When a two-dimensional crystal of C (two layers, parallel, C over a hollow) is calculated with WC, the work function is 4.35 eV.
When Ag<sub>2</sub>InSn intermetallic [P2/m] (1 + 1 superlattice) is calculated with DFT-r2SCAN, the volume is 21.4 Å³ per atom.
We ran PBEsol+D3 on SiGeC<sub>6</sub> [P-4m2] (1 + 1 superlattice) and found that its mean electron mass is 0.47 electron masses.
When Ni<sub>2</sub>Pd<sub>2</sub>CoMnFe<sub>2</sub> [Pmmm] (1 + 1 superlattice) is calculated with DFT (LDA) (remark: doubtful: it includes the strain energy of another functional's geometry), the energy of formation is 0.08 eV per atom.
When TaNb<sub>3</sub>C<sub>4</sub> (tantalum niobium carbide) [Pmm2] is calculated with revPBE, the density of states within about 0.4 eV of the Fermi level is 0.451 states/eV per atom.
When SrMg<sub>2</sub>N<sub>2</sub> (strontium magnesium nitride) [P-3m1] is calculated with PET-OMat-S (machine-learned potential), the volume is 14.7 Å³ per atom.
When rock-salt AgCl is calculated with DFT-PBE, the hole mass (harmonic mean over directions) is 0.708 m_e.
When a sheet of InGaSeTe (two layers, turned 180°, Se over Te) is calculated with DFT (LDA) (remark: doubtful), the ionization potential is 4.96 eV.
We ran SevenNet-0 (machine-learned potential) on Sc<sub>2</sub>AlGaN<sub>4</sub> (scandium aluminum gallium nitride) [P4/mmm] (1 + 1 superlattice) and found that its shear modulus (Hill average) is 139.1 GPa, its Young's modulus (Hill average) is 344.1 GPa, its elastic constant C11 is 434.1 GPa, its elastic constant C12 is 127.5 GPa, its elastic constant C13 is 115.2 GPa and its elastic constant C33 is 382.2 GPa.
In experiments on FeCoNi (alloy, Fm-3m), the shear modulus is 65 GPa (isotropic average from single-crystal sound velocities). In experiments on FeCoNi (Fm-3m), the Young's modulus is 162 GPa (polycrystal) and the Poisson's ratio is 0.35 (polycrystal). We ran EAM (force field) on FeCoNi intermetallic [Pmm2] (1 + 1 superlattice) and found that its shear modulus (Hill average) is 52.22 GPa, its Young's modulus (Hill average) is 140.8 GPa, its Poisson's ratio (Hill average) is 0.348, its longitudinal speed of sound in a polycrystal is 5.106 km/s, its transverse speed of sound in a polycrystal is 2.467 km/s and its elastic Debye temperature is 369.1 K.
When a two-dimensional crystal of PtSSe (two layers, parallel, Se over S) is calculated with DFT (LDA) (remark: doubtful), the ionization potential is 6.45 eV.
We ran DFT-PBEsol on PbSnCSi [Pmm2] (3 + 3 superlattice) and found that its volume is 22.4 Å³ per atom.